Simulation summary

Sr2YOsO6 (P21/c) | r2SCAN | maximum local moment m_max: 1.37 Bohr magnetons | spontaneous magnetization: 0.00 T | energy of the lowest non-ferromagnetic order relative to the ferromagnetic state: -48 meV per magnetic atom [experiment: ordered moment 1.91 μB (for Os, by neutron diffraction)]
Cu2SiTe3 (Imm2) | r²SCAN+rVV10 | ΔH_f: -0.1 eV per atom